Calculated properties

Formula  Space group  experiment  Method  Cell volume per atom [A^3/atom]
NaPb3  Pm-3m  volume 28.93 Å³/atom (diffraction)  PBEsol  29
AlZrCN  R3m, No. 160  -  PBEsol  11
W3Nb2  R-3m  -  optB86b-vdW  17
lithium hydride  Fm-3m, No. 225  volume 8.45 Å³/atom (diffraction)  PBEsol  8